Simulation summary

- F4NaV (space group P21/c, #14): r²SCAN net magnetic moment μ 0.33 μ_B/atom
- BiInS2 (space group P3m1, #156), 1.5 GPa: HSE06@PBE calculated E_gap 1.14 eV
- Cl4FeNi (space group Cmmm, #65): r²SCAN mean atomic volume 19.8 Å3/atom
- ordered CdSe0.25Te0.75 (space group C2/m, #12): GGA-PBEsol mean atomic volume 25.7 Å3/atom
- face-centered cubic cobalt: GGA-PBEsol mean atomic volume 10.4 Å3/atom [measured: volume 11.13 Å³/atom (diffraction)]
- HfS4Sn (space group P-3m1, #164): AM05 calculated E_gap 0.84 eV
- HfVO4 (space group Pc): GGA-PBEsol a 4.893 Å, unit-cell parameter b 4.857 Å, unit-cell edge length c 5.298 Å, volumetric mass density 7.790 g/cc, mean nearest-neighbour distance 1.895 Å, angle β between the conventional lattice vectors a and c 96.52 degrees
- ordered Sc0.5Ga0.5N (space group P4/mmm, #123): DFT-LDA mean atomic volume 10.2 Å3/atom
- ordered Sn0.5Ge0.25Si0.25 (space group P-4m2, #115): r²SCAN (remark: doubtful: the gap is so narrow that the bands may be inverted) average electron effective mass 0.02 mₑ
- sodium indium tungstate (space group P2/c, #13), ordering with P2/c symmetry, 100% of pairs unlike: DFT-LDA volumetric mass density 7.441 g/cc, mean nearest-neighbour distance 1.894 Å, a 5.014 Å, unit-cell parameter b 5.813 Å, unit-cell edge length c 10.84 Å, angle β between the conventional lattice vectors a and c 116.4 degrees [measured: NaInW2O8 (P2/c): density 7.01 g/cm³ (single crystal), a = 10.08, b = 5.81, c = 5.03 Å (X-ray diffraction, on the paper's own axes)]
- Al2As2GaSb (space group I-4m2, #119): GGA-PBE (remark: doubtful) mean high-frequency relative permittivity 12.87, n_avg (long-wavelength limit, mean over directions) 3.587
- Pb2CdSn3Te6 (space group P4/mmm), +0.5% uniaxial strain along [110]: GGA-PBEsol average lateral strain -0.022 %
- ZrSnSe4, sheet, +2% biaxial strain in its plane: MS2 mean density of states in a window of roughly ±0.2 eV centred on EF 0.150 states/eV per atom
- Ag2Ga2S3Se (space group P1, #1), +2.4% (001) biaxial strain: GGA-PBEsol calculated E_gap 0.00 eV
- AlBN4Y2 (space group Pm, #6): GGA-PBEsol mean atomic volume 11.1 Å3/atom
- Co3Ni2Si10 (space group C2/m, #12), uniaxial strain ∥ [100]: -3%: GGA-PBEsol mean density of states in a window of roughly ±0.4 eV centred on EF 0.218 states/eV per atom, energy difference ΔE with respect to the unstrained lattice 9.591 meV atom⁻¹, tension-positive uniaxial stress -8.271 GPa
- Hf3N5Ru2 (space group Immm, #71): PW91 (remark: doubtful: it includes the strain energy of another functional's geometry) E_form -0.96 eV per atom
- EuNd2S4 (space group I-42d): PBE+U E_form -2.37 eV per atom
- In2GaAlS6 (space group P-6m2), at 1 GPa: r²SCAN a 3.939 Å, unit-cell edge length c 15.38 Å, volumetric mass density 4.168 g/cc, mean nearest-neighbour distance 2.432 Å, minimum first-shell coordination distance d_min of Al 2.274 Å, maximum distance from Al to its first-shell neighbors 2.450 Å
- AgCs2S4Ta (space group Fddd, #70), uniaxial strain ∥ [100]: +3%: AM05 mean atomic volume 33.4 Å3/atom [measured: unstrained AgCs2S4Ta (Fddd): volume 32.40 Å³/atom (diffraction)]
- Bi2Te3-type indium(III) telluride, with the lattice vectors of Sb2Te3: DFT-LDA mean density of states in a window of roughly ±0.2 eV centred on EF 0.358 states/eV per atom
- L12 TiCo3 (space group Pm-3m), at 16 GPa: GGA-PBEsol (remark: doubtful) mean density of states in a window of roughly ±0.2 eV centred on EF 1.196 states/eV per atom, spin polarisation in the vicinity of the Fermi level -14.22 %, largest single-site spin moment (m_max) 0.123 μ_B
- ordered GaP0.5As0.5 (space group P3m1, #156): GGA-PBEsol calculated E_gap 0.75 eV [measured: GaP0.5As0.5 (alloy, F-43m): band gap 2.0 eV (300 K)]
- CPbSeTi (space group R3m, #160), -0.75% (0001) biaxial strain: rev-vdW-DF2 a 3.770 Å, unit-cell edge length c 23.75 Å, volumetric mass density 5.899 g/cc, mean nearest-neighbour distance 2.159 Å, minimum first-shell coordination distance d_min of Ti 1.851 Å, maximum distance from Ti to its first-shell neighbors 1.851 Å